First-principles data

PBEsol predicts that Al6NbTa [C2/m, monoclinic] has a V/N of 15.7 Å^3/atom.
revPBE gives Hf2N3Nb(001) [Immm, orthorhombic] (t_film = 19.0 Å) a mean density of states in a window of roughly ±0.2 eV centred on EF of 0.394 states/eV per atom.
When SSeW (P3m1) is measured, the optical gap is 1.89 eV (film, 1 layer, 4 K, reflectance contrast and photoluminescence). HSE06@PBE predicts that SSeW [P-3m1, trigonal] has a calculated VBM–CBM gap of 1.31 eV.
Measurements on AlO3Sc (orthorhombic perovskite, Pnma) find a bulk modulus of 218 GPa (298 K). rigid-ion Morse (force field) gives AlO3Sc [R3c, rhombohedral] a compression modulus of 211 GPa.
PBE+D3(BJ) gives BiSbTe3 [R-3m, rhombohedral] a lattice parameter a of 4.330 angstrom, a lattice parameter c of 60.10 angstrom, a crystal density of 7.284 g/cm3, a mean nearest-neighbour distance of 3.063 angstrom and an average spacing between adjacent layers of 10.02 angstrom.
PBE0 predicts that NaLiTaNbO6 [R3] (remark: doubtful: it includes the strain energy of another functional's geometry) has an energy relative to the composition-weighted average of NaLiNb2O6 and NaLiTa2O6 in their R3 forms of 2.321 meV atom⁻¹.
MACE-MPA-0 (machine-learned potential) gives Cd4SeTe3 [P-43m, cubic] a Debye temperature derived from elastic moduli of 151.5 K.
r²SCAN gives L21 Cu2InSc(110) (t_film = 4.5 Å) (remark: doubtful: it includes the strain energy of another functional's geometry) a surface energy γ of 1.42 J m-2.
In experiments on Al2Zr (P63/mmc), the formation enthalpy is -168.9 kJ/mol (C14 Laves, MgZn2 type (hP12), 298 K, solution calorimetry in liquid Al). r²SCAN gives C14 Al2Zr [P6_3/mmc, hexagonal] (remark: doubtful: it includes the strain energy of another functional's geometry) a formation energy of -0.61 eV atom⁻¹.
PBE gives Mo2N(10-10) [P6_3/mmc, hexagonal] (t_film = 9.9 Å) a mean density of states in a window of roughly ±0.2 eV centred on EF of 0.723 states/eV per atom.
LDA gives the (100) surface of LiTaO3 [Cmcm] (6.6 Å film) an electron affinity χ of 3.95 eV.
PET-OMat-S (machine-learned potential) predicts that MnSnSb2O8 [C2/m] has a compression modulus of 48 GPa.